Simulation summary

Compound  Symmetry  System  Method  Remark  Result  experiment
CrVO4-type InVO4  -  (100) biaxial strain, ε = -1.5%  r²SCAN  -  elastic strain energy 2.304 meV/atom; mean in-plane stress σ∥ (positive = tensile) -1.832 GPa  -
TiNb2CN2  P3m1, No. 156  -  PET-OMat-S (machine-learned potential)  -  C44 89.09 GPa; ν (Hill average) 0.278; aggregate compressional wave velocity VP 8.081 km s⁻¹; shear sound speed (polycrystalline) 4.481 km s⁻¹; Debye characteristic temperature from elastic data 668.8 K  -
CdSc3O  Pm-3m, No. 221  -  BLYP  -  bulk modulus 91 GPa  -
Al3BN4  P-43m  +1% biaxial strain in the (110) plane  PET-OMat-S (machine-learned potential)  -  elastic strain energy 3.133 meV/atom; mean in-plane stress σ∥ (positive = tensile) 5.149 GPa  -
Rh2CuSn  Fm-3m, No. 225  in the unit cell of Rh2CuGe  HSEsol  -  average DOS within approximately ±0.2 eV of the Fermi level 0.231 states/eV per atom; average vF 8.927 10⁵ m/s  -
ordered HgS0.25Se0.5Te0.25  P3m1, No. 156  -  GGA-PBEsol  without LO-TO splitting  ω_max(Γ) 247 cm^-1  -
Cd2ZnTe3  P3m1, No. 156  (0001) biaxial strain, ε = +1%  AM05  -  volume 33.0 Å³ per atom  -
MgNbIrNi  F-43m  -  HSEsol  -  average DOS within approximately ±0.2 eV of the Fermi level 0.544 states/eV per atom; average vF 4.565 10⁵ m/s  -
K3Na6AsP2  Immm, No. 71  -  r²SCAN  -  ε(0) 15.1  -
NbRuNiAl  I-4m2  at 8 GPa  r²SCAN  -  calculated Eg 0.00 eV  -
monoclinic ZrO2  P21/c  -  TM  -  volume 11.7 Å³ per atom  volume = 11.70 Å³/atom (diffraction)
MoRu5  P-62m, No. 189  -  GGA-PBEsol  -  c-axis resistivity–mean free path product 8.462 10⁻¹⁶ Ω m²  -
Fr2MoOI5  I4mm, No. 107  -1.5% [110] uniaxial strain  r²SCANh  not the ground state  net magnetic moment μ 0.11 μB/atom  -
As2Te5  Fdd2  -  GGA-PBEsol  -  lattice constant a 11.63 Å; lattice parameter b 25.54 Å; length of lattice vector c 6.993 Å; calculated density 5.036 g/cc; nearest-neighbor distance averaged over all atoms 2.650 Å  -
BaSnS3  R-3c  -  MACE-MPA-0 (machine-learned potential)  -  volume 25.9 Å³ per atom  -
MgAuZn  Pm, No. 6  in the unit cell of MgRhZn  HISS  -  calculated Eg 0.00 eV  -
BaCdCu2Zn  I-4m2  on the lattice of BaCdAu2Zn  SevenNet-l3i5 (machine-learned potential)  -  wavenumber of the lowest-lying optical phonon at the Brillouin zone centre (negative if imaginary) 43.46 cm^-1  -
hexagonal La2O3  P-3m1, No. 164  (10-10) biaxial strain, ε = +2.4%  GGA-PBEsol  without LO-TO splitting  ω_max(Γ) 434 cm^-1  unstrained La2O3 (P-3m1): highest zone-centre phonon = 408 cm⁻¹ (single crystal, Raman spectroscopy)
AuPbBi  F-43m, No. 216  in the unit cell of AuSnBi  HSE  -  average DOS within approximately ±0.2 eV of the Fermi level 0.291 states/eV per atom; average vF 9.076 10⁵ m/s  -
Ti3MoIr2  Cmmm, No. 65  (001) biaxial strain, ε = -0.5%  GGA-PBEsol  -  wavenumber of the lowest-lying optical phonon at the Brillouin zone centre (negative if imaginary) 112.6 cm^-1  -
HfTaPt10  C2/m  -3% biaxial strain in the (001) plane  GGA-PBEsol  -  wavenumber of the lowest-lying optical phonon at the Brillouin zone centre (negative if imaginary) 70.24 cm^-1  -
ordered Cd0.75Hg0.25S0.5Se0.5  R3m, No. 160  [0001]–[11-20] shear strain: +1.12%  HSE  -  nearest-neighbor distance averaged over all atoms 2.581 Å; minimum distance from Cd to its nearest neighbors 2.550 Å; longest Cd bond length in the first coordination shell 2.665 Å  -
Ga2PN  P4/mmm, No. 123  (001) biaxial strain, ε = +2.4%  HSE  -  wavenumber of the lowest-lying optical phonon at the Brillouin zone centre (negative if imaginary) -288.6 cm^-1  -
ordered Zr2Ge0.5Si0.5  I422, No. 97  -  PET-OMat-S (machine-learned potential)  -  ΔEf -0.76 eV per atom  -